Calculated properties

Formula	Space group	Case	experimental value	Functional	Cell volume per atom [Å3/atom]
V2ScCsO7	R3m, #160	-	-	DFT (r2SCAN)	18.2
Pb2Li4Si3O12	R-3c, #167	-	-	DFT (r2SCAN)	12.1
Au2Nb2Ti	I4mm, #107	-	-	DFT (r2SCAN)	17.4
SnK2O2	Pbcn, #60	-	-	DFT (r2SCAN)	21.9
Al4CO3S	Cmc2_1, #36	-	-	DFT (r2SCAN)	13.5
Na3BaNiGe	P4/nmm	-	-	DFT (r2SCAN)	32.2
KNaBi2	P4/mmm	-	-	r²SCAN+rVV10	30.8
Sr2NbN3	C2/c	-	-	r²SCAN+rVV10	17.5
TaCsB2O6	Cm, #8	-	TaCsB2O6 (Pmn21): volume 14.41 Å³/atom (diffraction)	hybrid DFT (HSE06)	14.7
Pd6Ga2C	Fm-3m	-	-	DFT (PBEsol)	13.8
Na2TmHg2Tl3	Cmcm	-	-	DFT (r2SCAN)	25.5
cubic Laves phase Fe2Y	-	-	-	DFT (r2SCAN)	16.6
RhPaP	P6_3/mmc, #194	-	-	DFT (r2SCAN)	18.3
ZrCoSn	P-62m	-	volume 17.48 Å³/atom (diffraction)	r²SCAN+rVV10	17.5
Pd2Li7	P-3m1, #164	-	-	DFT (r2SCAN)	14.9
zinc-blende CuCl	F-43m	-	volume 19.90 Å³/atom (diffraction)	DFT (r2SCAN)	19.2
ZrNiZn2	F-43m	-	-	DFT (r2SCAN)	14.7
LaAsS	Pnma	-	-	DFT (r2SCAN)	24.3
PbLiF3	P4mm, #99	-	-	DFT (r2SCAN)	12.2
GeF2	P212121	-	volume 16.73 Å³/atom (diffraction)	r²SCAN+D4	15.6
NbHS2	P6_3/mmc, #194	-	-	rev-vdW-DF2	15.1
PbCa2N	Cmcm, #63	-	-	DFT (r2SCAN)	22.4
TaOI2	C2/m, #12	-	volume 26.61 Å³/atom (293 K, diffraction)	r²SCAN+rVV10	26.9
SnCuTi	P6_3mc, #186	-	-	DFT (r2SCAN)	16.8
PtLaSrAs	R3m, #160	-	-	r²SCAN+rVV10	28.9
Bi2Th3NaSb2	R-3m, #166	-	-	r²SCAN+rVV10	33.6
MoNbBa2O6	Fm-3m, #225	spin-paired calculation	-	DFT (r2SCAN)	13.5
Sc2PS	R-3m	-	-	DFT (r2SCAN)	18.3
Al2Te5	C2/m	-	-	optB86b-vdW	32.0
BaHg2Bi2	P-3m1	-	-	r²SCAN+rVV10	34.3
Cd2Pd2Ra	I4/mmm, #139	-	-	DFT (r2SCAN)	24.7
ordered RbBr0.5Cl0.5	P2_1/m, #11	-	-	r²SCAN+rVV10	34.2